Calculations on Cr5W4 (space group P-3m1) with PBEsol yield a formation energy from the elements of 0.06 eV atom⁻¹.

Calculations on Lu3IrO6 (space group R-3) with r2SCAN yield a formation energy from the elements of -3.07 eV atom⁻¹.

Calculations on MnFe2SiGe (space group Pm) with PET-OMat-S (machine-learned potential) yield a formation energy from the elements of -0.19 eV atom⁻¹.

Calculations on SbSO (space group I4/mmm) with r2SCAN yield a formation energy from the elements of -0.76 eV atom⁻¹.

With HSEsol, we obtain for Ga2AlNAs2 (space group P3m1) a density of states N(E) averaged over approximately EF ± 0.4 eV of 0.057 states/eV per atom.

Experiment gives unstrained La2Zr2O7 (Fd-3m) a volume of 14.26 Å³/atom (diffraction). With HSE06, we obtain for lanthanum zirconate (La2Zr2O7) (space group Fd-3m) (-1.2% biaxial strain in the (111) plane) a mean atomic volume of 14.0 Å³ per atom.

With PBEsol, we obtain for Ti6Al2O (space group Fm-3m) a modulus of rigidity (Hill average) of 64.05 GPa, a Young's modulus (Voigt–Reuss–Hill average) of 167.2 GPa, a C11 of 183.3 GPa, a C12 of 123.1 GPa, a C44 of 105.5 GPa and an isotropic Poisson ratio (VRH) of 0.305.

When TiPt (Pm-3m) is measured, the volume is 16.26 Å³/atom (diffraction). With MEAM (force field), we obtain for B19 TiPt (space group Pmma) a mean atomic volume of 15.8 Å³ per atom.

With r2SCAN+D3(BJ), we obtain for W2MoSe4Te2 (space group P3m1) (+1.5% biaxial strain in the (0001) plane, other dimensions held) an energy difference ΔE with respect to the unstrained lattice of 6.238 meV/atom and an avg. in-plane stress (+ = tension) of 2.947 GPa.

With HSEsol, we obtain for infinite-layer GdNiO2 (at 8 GPa) a largest single-site spin moment (m_max) of 6.977 μB.

Calculations on SrCoPdO6 (space group P-31m) (-1% uniaxial strain along [0001]) with r2SCAN yield a ⟨ε⊥⟩ of 0.237 %.

When C18H10Cl2O2S2 (P-1) at ambient pressure is measured, the optical gap is 2.08 eV (295 K, optical spectroscopy). With r2SCAN50, we obtain for C18H10Cl2O2S2 (space group P-1) (at 2 GPa) a calculated minimum vertical band gap of 4.256 eV.